{"formula": "hexagonal boron nitride", "sg": "P-6m2, hexagonal", "xc": "GW (G0W0@PBE)", "calculated bandgap [eV]": 5.96, "lab value": "optical gap = 6.04 eV (deep-UV cryogenic micro-photoluminescence of the exciton)"}
{"formula": "α-tantalum hemicarbide", "case": "at 3 GPa", "xc": "LDA", "frequency of the lowest Γ-point optical mode (negative values denote imaginary frequencies) [cm-1]": 133.0}
{"formula": "CdO", "sg": "Fm-3m", "case": "-1.5% biaxial strain in the (111) plane", "xc": "GGA-PBEsol", "remark": "without LO-TO splitting", "ω_max(Γ) [cm-1]": 271, "lab value": "unstrained CdO (rocksalt, Fm-3m): highest zone-centre phonon = 262 cm⁻¹ (infrared measurements)"}
{"formula": "Hg4Te3Se", "sg": "P-43m", "xc": "GGA-PBEsol", "E_form [eV atom⁻¹]": -0.15}